In experiments on RbCaF3 (Pm-3m), the band gap is 10.9 eV. At the DFT-HSE06 level, RbCaF3 (Pm-3m) shows a calculated E_g (direct) of 8.90 eV.
According to DFT-r2SCAN, RaBa2Sb2 (No. 164) has an average volume per atom of 46.0 Å3/atom.
At the DFT-r2SCAN level, Sc2CoGa8 (P4/mmm) shows a bulk modulus B_0 of 96 GPa.
According to DFT-r2SCAN, CaMnTe2 (No. 156) has a mass density of 4.45 g cm⁻³ and a cohesive energy of the solid of 3.60 eV per atom.